Simulation summary

We ran r2SCAN on KBa2Ag6 (P6/mmm) and found that its shear modulus G is 14 GPa and its Young's modulus of elasticity is 36 GPa.
We ran r2SCAN on LiLaCu2P2 (P-3m1) and found that its shear modulus G is 55 GPa and its Young's modulus of elasticity is 139 GPa.
When monoclinic FeNbO4 (P2/c) is calculated with r2SCAN+U, the shear modulus G is 79.2 GPa and the Young's modulus of elasticity is 210 GPa.
When LaNi4P3 (P4/mmm) is calculated with r2SCAN, the shear modulus G is 36 GPa and the Young's modulus of elasticity is 99.1 GPa.
We ran PBE on YIrPtGa2 (P4/nmm) and found that its shear modulus G is 27.7 GPa and its Young's modulus of elasticity is 78 GPa.
We ran r2SCAN+rVV10 on HgIn2Se4 (mercury indium selenide) (I-4) and found that its shear modulus G is 16 GPa and its Young's modulus of elasticity is 41 GPa.
When YMgAl (Imma) is calculated with r2SCAN, the shear modulus G is 43 GPa and the Young's modulus of elasticity is 105 GPa.
When Ti3ZnGa2Al4 (Cmmm) is calculated with r2SCAN, the shear modulus G is 81 GPa and the Young's modulus of elasticity is 198 GPa.
We ran r2SCAN on Cs2Sc2Sn3O10 (C2/m) and found that its shear modulus G is 45 GPa and its Young's modulus of elasticity is 119 GPa.
When CaPtAu2Si (P4/nmm) is calculated with r2SCAN, the shear modulus G is 24 GPa and the Young's modulus of elasticity is 67 GPa.
We ran r2SCAN on V6GaSi (Pm-3) and found that its shear modulus G is 76.1 GPa and its Young's modulus of elasticity is 202 GPa.
We ran r2SCAN+rVV10 on KNbV2O8 (P-3m1) and found that its shear modulus G is 28 GPa and its Young's modulus of elasticity is 69 GPa.
We ran r2SCAN on CoIrB2 (Pmc21) and found that its shear modulus G is 104.5 GPa and its Young's modulus of elasticity is 283 GPa.
When CuNi4O5 (I4/m) is calculated with r2SCAN, the shear modulus G is 88 GPa and the Young's modulus of elasticity is 231 GPa.
When Tl3F7 (C2/c) is calculated with r2SCAN+rVV10, the shear modulus G is 10 GPa and the Young's modulus of elasticity is 28 GPa.
We ran PBE on VNiB2 (Pnma) and found that its shear modulus G is 155 GPa and its Young's modulus of elasticity is 388 GPa.
We ran r2SCAN+rVV10 on PbPtSe (Pca21) and found that its shear modulus G is 50 GPa and its Young's modulus of elasticity is 131 GPa.
When TaReO2(PO4)2 (P-1) is calculated with r2SCAN, the shear modulus G is 61 GPa and the Young's modulus of elasticity is 148 GPa.
We ran r2SCAN on PbMnF6 (R-3m) and found that its shear modulus G is 24 GPa and its Young's modulus of elasticity is 65 GPa.
When BaEuSi2O6 (P21) is calculated with r2SCAN, the shear modulus G is 31 GPa and the Young's modulus of elasticity is 80 GPa.
We ran r2SCAN on Nb4O5 (Cmmm) and found that its shear modulus G is 115 GPa and its Young's modulus of elasticity is 296 GPa.
When BaNdMo2O6 (P4/mmm) (without spin polarization) is calculated with PBE, the shear modulus G is 54 GPa and the Young's modulus of elasticity is 149 GPa.
We ran r2SCAN on GdZnAsO (P4/nmm) and found that its shear modulus G is 41 GPa and its Young's modulus of elasticity is 105 GPa.
When epsilon-tantalum nitride (P-62m) is calculated with r2SCAN, the shear modulus G is 199.2 GPa and the Young's modulus of elasticity is 497 GPa. Experiment gives it a Young's modulus of 575.65 GPa (ε, 293 K).
When CeOsB4 (Cmmm) is calculated with r2SCAN, the shear modulus G is 191 GPa and the Young's modulus of elasticity is 454 GPa.
When KNa2CuO2 (I4mm) is calculated with PBE, the shear modulus G is 7.1 GPa and the Young's modulus of elasticity is 20 GPa.
We ran r2SCAN on V2FeBe3 (P63/mmc) (without spin polarization) and found that its shear modulus G is 116 GPa and its Young's modulus of elasticity is 288 GPa.
When KBe4As3 (P4/mmm) is calculated with r2SCAN+rVV10, the shear modulus G is 35 GPa and the Young's modulus of elasticity is 86 GPa.
When sinoite (disilicon dinitride oxide) is calculated with PBE, the shear modulus G is 94 GPa and the Young's modulus of elasticity is 227 GPa. In experiments on it, the shear modulus is 90.6 GPa (polycrystal, 100% dense, ultrasonic pulse-echo overlap and resonance) and the Young's modulus is 222 GPa (ceramic, hot pressed with 5 wt% MgO, 99% dense).
When Y2SeS (R-3m) is calculated with PBE, the shear modulus G is 38 GPa and the Young's modulus of elasticity is 98 GPa.
We ran r2SCAN on Gd2CoGe2 (C2/m) and found that its shear modulus G is 60 GPa and its Young's modulus of elasticity is 145 GPa.
We ran PBE on Dy3Mg13 (Im-3m) and found that its shear modulus G is 15 GPa and its Young's modulus of elasticity is 40 GPa.